Simulation summary

| formula | symmetry | system | theory | remark | average volume per atom [Å³ per atom] | lab value |
|---|---|---|---|---|---|---|
| SnS2 | #122 | - | DFT-PBEsol | - | 27.5 | - |
| BaCa2As2 | #164 | - | DFT-PBE | - | 33.8 | - |
| K2PtH4 | #139 | - | DFT-PBEsol | - | 17.6 | - |
| rhombohedral Sb | - | biaxial ε∥ = +1.5%, (0001) plane | DFT-PBEsol | - | 30.2 | unstrained Sb (R-3m): volume = 30.14 Å³/atom (diffraction) |
| SbScSeTe2 | #160 | - | PBE+D3(BJ) | - | 27.7 | - |
| hexagonal TiB2 | - | - | PET-OMAD-S (machine-learned potential) | - | 8.4 | volume = 8.59 Å³/atom (diffraction) |
| MnFePtNi5 | #123 | biaxial ε∥ = -1.5%, (100) plane | DFT-PBEsol | - | 11.3 | - |
| ordered Cd0.5Hg0.5Te | #31 | - | DFT-PBE | - | 36.6 | - |
| Sr2HfTiO6 | #123 | biaxial ε∥ = +3%, (110) plane | DFT-PBE | - | 13.8 | - |
| GaNbC2 | #186 | biaxial ε∥ = +1.5%, (11-20) plane | MACE-MPA-0 (machine-learned potential) | doubtful: it relaxed to a cell whose proportions differ from the given one's by over 8% | 13.1 | - |
| Si3C2Ge | Cm | - | DFT-PBEsol | - | 13.8 | - |
| α-NaFeO2-type LiInSe2 | - | - | PBE+rVV10L | - | 21.7 | - |
| Cs2K3LiO2Te | #115 | - | DFT-PBEsol | - | 31.9 | - |
| Pb3SeTe2 | #164 | under an applied pressure of 3 GPa | PET-OMat-S (machine-learned potential) | - | 31.4 | - |
| Y2ScInN4 | P4mm | - | DFT-PBEsol | - | 13.2 | - |
| Sr2CrPbO6 | #225 | - | SevenNet-0 (machine-learned potential) | - | 13.6 | - |
| ordered PdSe0.75S1.25 | #146 | biaxial ε∥ = -1.6%, (0001) plane | DFT-PBE | - | 18.7 | - |
| CaBSnN | #129 | - | PET-OMAD-S (machine-learned potential) | - | 17.0 | - |
| MgCdCu2O4 | #6 | - | PET-OMat-S (machine-learned potential) | - | 12.8 | - |
| Ni2GaBi | #31 | uniaxial strain ∥ [001]: -0.75% | DFT-PBE | - | 16.3 | - |
| RuNiAl4 | R-3m | +3% biaxial strain in the (10-10) plane | PET-OMat-S (machine-learned potential) | - | 16.5 | - |
| ordered Hf0.25Zr0.75O2 | #38 | biaxial ε∥ = -1%, (001) plane | DFT-PBEsol | - | 10.9 | - |
| MgCdZn2Se4 | #38 | - | SevenNet-l3i5 (machine-learned potential) | - | 27.3 | - |
| AlN | - | - | MACE-MPA-0 (machine-learned potential) | - | 10.7 | volume = 10.43 Å³/atom (diffraction) |